Calculations on NiWSe₄ (P2/c) with PBEsol+DMFT yield a maximum dynamically screened moment of a d shell in the paramagnetic state of 0.197 μB, a largest instantaneous d-shell magnetic moment of 1.084 μB and a ratio of the quasiparticle effective mass to the band mass of 1.174.
Calculations on Pt₃TeS₃Se₂ (P3m1) with PET-MAD-S 1.6 (machine-learned potential) (remark: doubtful: it includes the strain energy of another functional's geometry) yield a ΔHf of -0.43 eV atom⁻¹.
With PBEsol, we obtain for Mn₂RhN (P6̄m2) a ΔHf of -0.35 eV atom⁻¹.
Calculations on ScAl3N4 (R3m) with PBEsol yield a bulk elastic modulus of 182 GPa.
With LDA, we obtain for AuCu₂Li (I4̄m2) (under biaxial strain of +0.8% in the (110) plane) a N(E) within ~0.2 eV of EF of 0.263 states/eV per atom and a Fermi-surface average of vF of 9.728 10⁵ m/s.
Calculations on MoCuO₄ (Cmmm) with HSE06 yield a volume of 11.8 A^3/atom. Measurements on MoCuO4 (P-1) find a volume of 12.68 Å³/atom (diffraction).
With LDA, we obtain for ScRhPtSn (I-4m2) (+4.5% biaxial strain in the (110) plane) a calculated band-gap energy of 0.00 eV.
Calculations on Cs₄K₂SbP (P6̄m2) (+1% strain applied along the [0001] axis) with PBEsol yield a volume of 44.7 A^3/atom.
Calculations on Mn₂Ni₃AlS₈ (R3̄m) with LDA yield a magnetic moment of 0.44 μB per atom.
Calculations on Ga2Si4O11 (P-1) with vdW-DF2 (remark: doubtful: it includes the strain energy of another functional's geometry) yield a ΔHf of -2.47 eV atom⁻¹.
With M06-SX, we obtain for HgCdZnSe₃ (Imm2) a calculated Eg^dir of 1.211 eV.
With HSE06, we obtain for CoSn₂Si₂ (C2/m) a calculated band-gap energy of 0.00 eV.
Calculations on Ru4NiAl3 (P4/mmm) with PBEsol yield a N(E) within ~0.4 eV of EF of 0.803 states/eV per atom.
With HSE06, we obtain for InSe (Pnnm) a calculated band-gap energy of 0.90 eV. In the lab, InSe (phase not stated) shows a band gap of 1.27 eV (single crystal, n-type, long-wavelength photoresponse cut-off, photocurrent spectrum cut-off).
Calculations on PbZnSSe (R3̄m) with SCAN+rVV10 yield a N(E) within ~0.2 eV of EF of 0.015 states/eV per atom.
With PET-OMat-S (machine-learned potential), we obtain for Al5NAs2P2 (R3m) a volume of 19.7 A^3/atom.
With HSE06+D3, we obtain for HfSn₂Se₆ (R3̄) (under biaxial strain of +1% in the (0001) plane) an a-axis length of 6.652 angstrom, a c lattice constant of 19.11 angstrom, a ρ of 6.054 g/cc, an average nearest-neighbor distance of 2.700 angstrom, a shortest Sn–X distance (X in the first shell) of 2.705 angstrom and a longest Sn bond length in the first coordination shell of 2.706 angstrom.
Calculations on Na₃Ba₃As₂Bi (P6̄2m) (P = 3 GPa) with evGW0@r2SCAN yield a calculated Eg^dir of 1.514 eV.
Calculations on In₇P₂As₃Sb₂ (R3m) with r2SCAN yield a volume of 29.5 A^3/atom.
With PET-OMAD-S+D3(BJ) (machine-learned potential), we obtain for ruthenium tetroxide (C2/c) ((100) biaxial strain, ε∥ = -3%, ε⊥ = 0) an energy relative to the unstrained structure of 2.733 meV atom⁻¹ and an avg. in-plane stress (+ = tension) of -1.083 GPa.
With r2SCAN, we obtain for RuCo2PdNi4 (Pmmm) a calculated band-gap energy of 0.00 eV.
Calculations on molybdenum diarsenide (Cmc2₁) ((001) biaxial strain, ε∥ = +2%, ε⊥ = 0) with PBEsol yield a calculated band-gap energy of 0.00 eV. In the lab, unstrained MoAs2 (C2/m) shows a band gap of 0 eV (a metal, no gap).
Calculations on LaFeSe₃ (Pnma) (AFM stacking of FM (001) layers) with r2SCAN yield a volume of 23.8 A^3/atom.
With PET-OMat-S (machine-learned potential), we obtain for CaTaNbIr₃ (I4/mmm) a bulk elastic modulus of 140 GPa.
Calculations on B2 MgY with HSE06 yield a N(E) within ~0.2 eV of EF of 0.967 states/eV per atom, a Fermi-surface average of vF of 3.870 10⁵ m/s, an isotropic shear modulus μ (Hill approximation) of 27.57 GPa, an E_VRH of 68.46 GPa, a C11 of 60.76 GPa and a C12 of 35.87 GPa. As measured, MgY (Pm-3m) has a shear modulus of 26.8 GPa (Voigt average from measured stiffnesses), a C11 of 53.3 GPa and a C12 of 36.4 GPa.
Calculations on ReNiSn (P4̄3m) (P = 10 GPa) with PBEsol yield a magnetic moment of 0.00 μB per atom.
Calculations on TaRh (Pm-3m) (on the lattice of ScRh) with PBEsol yield an extinction coefficient k at 589 nm of 1.748 and a refractive index at 193 nm of 1.063.
With r2SCAN+rVV10, we obtain for hexagonal GST-147 ([0001]–[11̄00] shear strain: +1.5%) an average nearest-neighbor distance of 3.003 angstrom, a shortest Te–X distance (X in the first shell) of 2.975 angstrom and a longest Te bond length in the first coordination shell of 3.180 angstrom.
With mBEEF, we obtain for PdCrSe₄ (P2/m) (in the ferromagnetic phase) a magnetic moment of 0.43 μB per atom.
Calculations on Zr₆MnSn₂ (P6̄2m) (P = 2 GPa) with PBEsol yield a N(E) within ~0.2 eV of EF of 1.075 states/eV per atom.
With PBEsol, we obtain for Ru4CuAl5 (P4/mmm) (+1.5% uniaxial strain along [100]) a volume of 13.3 A^3/atom.
Calculations on Fe₃Sn₂ (R3̄m) (P = 4.5 GPa) with PBEsol yield a volume of 14.9 A^3/atom.